orthorhombic ordered Hf0.25Zr0.25Ti0.5Si2 in Amm2, no. 38; r²SCAN; longest Ti–neighbour distance in the first coordination sphere: 2.784 Å
fcc nickel; GGA-PBEsol; net magnetic moment μ: 0.62 μ_B/atom [experimental value: saturation moment per atom 0.61 μB (fcc, 298 K)]
hexagonal zirconium nitride (ZrN) in P63/mmc, no. 194, on the lattice of NbN; GGA-PBEsol (remark: without LO-TO splitting); highest-frequency Γ mode without LO–TO splitting: 699 cm-1
TiIr3O8 in C2/m, +1.2% uniaxial strain along [010]; SevenNet-l3i5 (machine-learned potential); strain energy: 1.427 meV per atom; longitudinal stress in uniaxial tension (+) or compression (−): 3.536 GPa
SnSiS4 in F-43m; GGA-PBE; D(E) averaged from about 0.2 eV below to about 0.2 eV above E_F: 1.112 states/eV per atom
Na2PbO2 in P212121; GGA-PBEsol; aggregate shear-wave velocity V_S: 1.915 km s⁻¹; Debye temperature (elastic): 246.5 K
trigonal AlAuTe2 in P-3m1, no. 164; r²SCAN; computed bandgap energy: 0.00 eV
In6Se7 in P21/m, at 1 GPa; GGA-PBEsol; cell length a: 9.328 Å; b-axis lattice constant: 4.037 Å; lattice parameter c: 17.28 Å; density ρ: 6.450 g cm⁻³; ⟨d_NN⟩: 2.708 Å; min. Se–1NN distance: 2.645 Å [experimental value: In6Se7 (P21/m): a = 9.433, b = 4.068 Å (300 K, powder X-ray diffraction, on the paper's own axes)]
hexagonal C2HfSi in P63mc, no. 186; r²SCAN; hole effective mass m_h* harmonically averaged over directions: 0.409 m0
rhombohedral ordered Hf0.8Zr0.2N in R-3m, no. 166; MACE-MPA-0 (machine-learned potential); bulk modulus B: 271 GPa
orthorhombic SSeSi in I212121, no. 24; HSE06@PBE; computed min. direct gap: 3.514 eV
hexagonal LaSi2Zn3 in P6/mmm, no. 191; PET-MAD-S 1.6 (machine-learned potential); arithmetic mean of the Voigt and Reuss shear moduli: 27.69 GPa; VRH Young's modulus: 74.94 GPa; c11: 124.3 GPa; c12: 64.75 GPa; c13: 60.73 GPa; c33: 146.1 GPa
rhombohedral Ge5Si4Zr in R3m, no. 160; LAK; computed min. direct gap: 0.849 eV
WTe2, sheet; GGA-PBE; cell length a: 3.559 Å; ⟨d_NN⟩: 2.743 Å; thickness excluding van der Waals radii: 3.636 Å; min. W–1NN distance: 2.743 Å; longest W–neighbour distance in the first coordination sphere: 2.743 Å
hexagonal PtRu in P-6m2, no. 187, at 4 GPa; GGA-PBEsol; D(E) averaged from about 0.2 eV below to about 0.2 eV above E_F: 1.330 states/eV per atom; average Fermi velocity: 3.717 10⁵ m/s
ScLuO3 in I4/mcm; GGA-PBEsol; density ρ: 6.949 g cm⁻³; ⟨d_NN⟩: 2.129 Å; cell length a: 5.660 Å; lattice parameter c: 7.994 Å; avg. NN distance at the Sc site (4 neighbors): 2.322 Å
trigonal Fe2Mn in P-3m1, no. 164, +1.5% biaxial strain in the (10-10) plane; GGA-PBEsol; D(E) averaged from about 0.2 eV below to about 0.2 eV above E_F: 1.319 states/eV per atom; average Fermi velocity: 2.557 10⁵ m/s; spin polarization ratio near the Fermi energy: 55.66 %; largest on-site spin moment: 2.085 Bohr magnetons
tetragonal AgIn in P4/mmm, no. 123, +2.4% biaxial strain in the (001) plane; PET-OMat-S (machine-learned potential); strain energy: 6.417 meV per atom; average in-plane stress (tensile positive): 1.579 GPa
orthorhombic ordered Ge0.125Si0.875 in Pmm2, no. 25, at 3 GPa; GFN1-xTB (tight binding); mean atomic volume: 21.6 A^3/atom
L21 MnNi2Si; GGA-PBEsol; net magnetic moment μ: 0.95 μ_B/atom
Cu2ZnSnS4 in I-4, +0.5% uniaxial strain along [001]; PET-OMat-S (machine-learned potential); mean atomic volume: 20.4 A^3/atom [experimental value: unstrained Cu2ZnSnS4 (I-4): volume 20.02 Å³/atom (293 K, diffraction)]
Sr2ZrTiO6 in P4/mmm; MACE-MPA-0 (machine-learned potential); mean atomic volume: 13.6 A^3/atom
Au in Fm-3m; optB88-vdW; mean atomic volume: 18.0 A^3/atom [experimental value: volume 16.96 Å³/atom (diffraction)]
tetragonal ordered CuIn0.5Ga0.5Se2 in I-4, no. 82; PBE0; computed min. direct gap: 1.683 eV
orthorhombic ordered Sn0.5Ge0.5O2 in Cmmm, no. 65, +1.5% biaxial strain in the (010) plane; rigid-ion Morse (force field); strain energy: 9.394 meV per atom; average in-plane stress (tensile positive): 9.113 GPa
3R-MoSSe in R3m, no. 160, +1% uniaxial strain along [11-20]; GFN1-xTB (tight binding) (remark: without LO-TO splitting); highest-frequency Γ mode without LO–TO splitting: 362 cm-1 [experimental value: MoSSe (Janus 2H-type monolayer, P3m1): highest zone-centre phonon 444 cm⁻¹ (monolayer, 10 K, Raman)]
B2 AgMg in Pm-3m; GGA-PBEsol; mean atomic volume: 17.6 A^3/atom [experimental value: volume 16.85 Å³/atom (diffraction)]
tetragonal diplatinum silicide (Pt2Si) in I4/mmm, no. 139; GGA-PBE; mean atomic volume: 15.8 A^3/atom [experimental value: volume 15.49 Å³/atom (diffraction)]
lonsdaleite (carbon), at 4 GPa; GFN1-xTB (tight binding); electron band mass: 0.51 m0 [experimental value: C (diamond, Fd-3m) at ambient pressure: electron mass 0.386 m_e (single crystal, conductivity, time-resolved cyclotron resonance)]
tetragonal strontium carbide; GW (G0W0@PBE); computed bandgap energy: 3.38 eV
CsCl-type AuMg; MACE-MPA-0 (machine-learned potential); bulk modulus B: 75 GPa
Si2CGe in R3m, +1.5% uniaxial strain along [0001]; GFN1-xTB (tight binding); mean atomic volume: 16.7 A^3/atom